Simulation summary

r²SCAN+rVV10 gives KCr3S5 in C2/m (remark: not the ground state) a calculated max. energy gap near E$_F$ of 0.964 eV and a calculated highest occupied to lowest unoccupied eigenvalue gap of 0.964 eV.

LDA gives a neutral Cr interstitial in Cr2Ta2C3 in P-1 (35-atom cell) a density of states within about 0.4 eV of the Fermi energy of 0.532 states/eV per atom.

revTPSS gives In6SnP4As2Sb in C2 (far pair) a calculated highest occupied to lowest unoccupied eigenvalue gap of 0.000 eV.

PET-OMat-S (machine-learned potential) predicts that an Au$_2$Pd$_5$V(100) slab in I4/mmm (7.9 Å thick film) has a surface energy per unit area of 1.43 J m⁻².

MACE-MPA-0 (machine-learned potential) predicts that SnNiCoZr in F$\bar{4}$3m has a longitudinal sound speed in the polycrystalline material of 4.950 km s⁻¹, a shear sound speed (polycrystalline) of 2.266 km s⁻¹ and a Debye temperature from elastic wave velocities of 304.9 K.

HSEsol predicts that an eta-Sn$_4$Au(010) slab in Ccce (17.6 Å thick film) (remark: doubtful: it includes the strain energy of another functional's geometry) has a surface energy per unit area of 0.48 J m⁻².

PBEsol predicts that WCr$_3$B$_4$ in Pc has a density of states within about 0.4 eV of the Fermi energy of 0.577 states/eV per atom and a mixing enthalpy with respect to I41/amd CrB and I41/amd WB of 19.31 meV/atom.

r2SCAN predicts that a Ni$_4$PdPt$_3$(110) slab in P4mm (7.6 Å thick film) has a net spin moment of 0.63 μB/atom.

PBEsol predicts that a NbHf$_2$Ge(110) slab in P4/mmm (7.4 Å thick film) has a surface energy per unit area of 1.86 J m⁻².

DD-RSH-CAM predicts that zinc monosulfide (ZnS) in P3m1 has a calculated max. energy gap near E$_F$ of 4.089 eV and a calculated highest occupied to lowest unoccupied eigenvalue gap of 4.089 eV. Measurements on ZnS (F-43m) find a band gap of 3.7 eV (295 K, optical transmission).

MACE-MPA-0 (machine-learned potential) gives the (100) surface of Zr4NiGa in I422 (6.7 Å film) a surface energy per unit area of 1.79 J m⁻².

SCAN+rVV10 gives the point defect $\mathrm{Mn_{Ti}}$ (site 5 of 5) in VTi$_7$Si$_8$ in Pmmm (substituted fraction x = 1/14) a density of states within about 0.4 eV of the Fermi energy of 0.571 states/eV per atom, a spin polarization around the Fermi energy of 0.94 %, a net μ$_{spin}$ per cell of 3.682 μB and a maximum spin magnetic moment on a single atom of 3.175 μB.

WC gives the (100) surface of PtAg3 in I4/mmm (8.1 Å film) (remark: doubtful: it includes the strain energy of another functional's geometry) a surface energy per unit area of 1.44 J m⁻².

LDA gives the point defect $\mathrm{As_{Se}}$[0] in Sc$_2$AsSe in P4/mmm (periodic cell with 32 atoms) a density of states within about 0.4 eV of the Fermi energy of 0.381 states/eV per atom.

SG4 gives a Zn$_6$Cu$_5$Pt(001) slab in Immm (5.7 Å thick film) (remark: doubtful: it includes the strain energy of another functional's geometry) a surface energy per unit area of 1.57 J m⁻².

r2SCAN predicts that the point defect $\mathrm{V_{Ba}}$[0] in MoZrBa$_2$O$_6$ in I4/mmm (periodic cell with 30 atoms) has an average displacement of first-nearest-neighbor atoms away from the defect site of 0.038 Å and a largest host-atom relaxation distance of 0.090 Å.